Calculated properties

Q: What does DFT (PBEsol) give for Ta₂VC₃ (C2/m, No. 12)?
A: The volume is 10.3 Å³/atom.

Task: estimate the r2SCAN+U result for Sr₂NiTeO₆ (P2₁/c, No. 14).
Answer: volume 12.4 Å³/atom
Experimentally, Sr2NiTeO6 (C2/m) has a volume of 12.33 Å³/atom (diffraction).

Task: estimate the DFT (r2SCAN) result for La₂Pd₃Al₂ (Cmcm, No. 63).
Answer: volume 21.4 Å³/atom

Q: What does r2SCANh give for BaHfN2 (P4/nmm)?
A: The volume is 17.9 Å³/atom.

Task: estimate the hybrid DFT (HSE06) result for TmAgMo₂O₈ (P4/nnc, No. 126).
Answer: volume 13.2 Å³/atom

Task: estimate the DFT (r2SCAN) result for Ce₂AuO₂ (I4/mmm, No. 139).
Answer: volume 20.2 Å³/atom

Task: estimate the DFT (r2SCAN) result for CaMg₉Au₂ (I4₁/amd, No. 141).
Answer: volume 22.2 Å³/atom

Task: estimate the DFT (r2SCAN) result for ordered Hf₀.₂₅Ti₀.₇₅O₂ (P1̄, No. 2).
Answer: volume 10.2 Å³/atom